Q: What does HSE06 give for a (110) slab of Au$_{2}$Cs$_{3}$Br [P4/mmm, No. 123] (5.9-Å-thick slab)?
A: The calculated minimum direct band gap is 2.775 eV.

Q: What does GW (G0W0 from r2SCAN) give for a nanosheet of Ge$_{2}$SSe [P2$_{1}$/c, No. 14] (2L)?
A: The calculated minimum direct band gap is 2.229 eV.
As measured, bulk Ge2SSe (alloy, Pnma) has a smallest direct gap of 1.38 eV (polarised absorption and photoreflectance).